Calculated properties

Compound & Symmetry & Case & measured & Theory & Remark & Result \\
\hline
Ca$_2$MgTe$_3$ & P$\bar{3}$m1, no. 164 & - & - & DD-r²SCANH & - & computed minimum direct band gap 3.771 eV \\
Na2HgSiS3Se & Cm & on the lattice of Ag2HgSiS3Se & - & HSE06 hybrid DFT & - & computed minimum direct band gap 2.592 eV \\
CuInSnTe$_4$ & I$\bar{4}$, no. 82 & - & - & evGW@r²SCAN & - & computed minimum direct band gap 1.249 eV \\
Sr$_2$HfTe$_4$ & Pbam, no. 55 & - & - & DD-RSH-CAM & - & computed minimum direct band gap 1.197 eV \\
HgCd$_2$SSe$_2$ & P3m1, no. 156 & - & - & r2SCAN meta-GGA & - & computed minimum direct band gap 0.328 eV \\
MgZnSn$_2$As$_4$ & I$\bar{4}$, no. 82 & - & - & HISS & - & computed minimum direct band gap 1.347 eV; directionally averaged hole effective mass (harmonic mean) 0.209 m_0 \\
ZrSnO4 & Cmmm & at 2 GPa & - & HISS & - & computed minimum direct band gap 5.097 eV \\
Sr$_2$PtH$_4$ & I4/mmm, no. 139 & - & - & B3PW91 & - & computed minimum direct band gap 2.331 eV \\
Cd$_2$Zn$_2$SeTe$_3$ & Pmm2, no. 25 & - & - & HSE06 hybrid DFT & - & computed minimum direct band gap 1.613 eV \\
Ba$_3$In$_2$O$_6$ & I4/mmm, no. 139 & -2% biaxial strain parallel to (110) & - & DFT (PBEsol) & - & computed minimum direct band gap 1.470 eV \\
Cs$_3$SeO$_4$F & P$\bar{4}$3m, no. 215 & lattice fixed to that of Cs$_3$TeO$_4$F & - & HSE06 hybrid DFT & - & computed minimum direct band gap 5.712 eV \\
NaLiTeO$_4$ & I$\bar{4}$, no. 82 & uniaxial strain ∥ [110]: +2.4% & - & GW (G0W0@HSE06) & - & computed minimum direct band gap 7.092 eV \\
KBa$_2$BiO & P4/mmm, no. 123 & lattice fixed to that of KBa$_2$SbO & - & DFT (PBEsol) & doubtful: the gap is so narrow that the bands may be crossed or inverted & computed minimum direct band gap 0.100 eV \\
HfSnO4 & P2/c & - & - & HSE06 hybrid DFT & - & computed minimum direct band gap 5.221 eV \\
Na2CdSnTe4 & I-4 & on the lattice of Na2ZnSnTe4 & - & HSE06 hybrid DFT & - & computed minimum direct band gap 2.024 eV \\
NOClF$_4$ & I4cm, no. 108 & under 4.5 GPa & - & rVV10 & - & computed minimum direct band gap 2.203 eV \\
Y$_2$CN$_2$O$_2$ & P6$_3$/mmc, no. 194 & uniaxial strain ∥ [0001]: +0.75% & - & rMGGAC & - & computed minimum direct band gap 4.739 eV \\
ZnN$_6$ & C2, no. 5 & -2.4% (001) biaxial strain, out-of-plane dimension fixed & - & HSE06 hybrid DFT & - & computed minimum direct band gap 4.814 eV \\
KCd$_2$InSe$_4$ & I$\bar{4}$2m, no. 121 & +3% biaxial strain parallel to (001) & - & DFT (PBEsol) & doubtful: it relaxed to a cell whose proportions differ from the given one's by over 8% & computed minimum direct band gap 0.529 eV \\
YGaO$_2$Se & P4mm, no. 99 & - & - & HSE06 hybrid DFT & - & computed minimum direct band gap 2.168 eV; Voigt–Reuss–Hill shear modulus 55.94 GPa; Young's modulus E in the Hill approximation 143.6 GPa; C$_{11}$ 199.2 GPa; C$_{12}$ 99.84 GPa; C$_{13}$ 54.84 GPa \\
h-boron nitride & - & uniaxial strain ∥ [1$\bar{1}$00]: -0.75% & BN (hexagonal (h-BN), P63/mmc): smallest direct gap = 6.4 eV (film, 300 K, photocurrent spectroscopy) & RS-DDH & - & computed minimum direct band gap 6.835 eV \\
tetragonal BaO2 & I4/mmm & +0.75% uniaxial strain along [110] & - & DFT-LDA & - & computed minimum direct band gap 1.972 eV \\
Ti$_2$Zr$_3$S$_4$Se$_6$ & P3m1, no. 156 & - & - & HSE06 hybrid DFT & doubtful & computed minimum direct band gap 0.314 eV \\
Ga$_4$TeS$_3$ & P3m1, no. 156 & -2.25% biaxial strain parallel to (0001) & - & optB88-vdW & doubtful: the gap is so narrow that the bands may be crossed or inverted & computed minimum direct band gap 0.035 eV \\